First-principles data

Within DFT-HSE06, MgAl2GeO6 (R3) is found to have a calculated Eg (direct) of 6.500 eV.

Al4SiC4 (P63mc) was studied in DFT-HSE06, where its calculated Eg (direct) equals 2.669 eV. As measured, it has a smallest direct gap of 3.2 eV (hexagonal wurtzite-type Al4SiC4, phase modulated spectroscopic ellipsometry).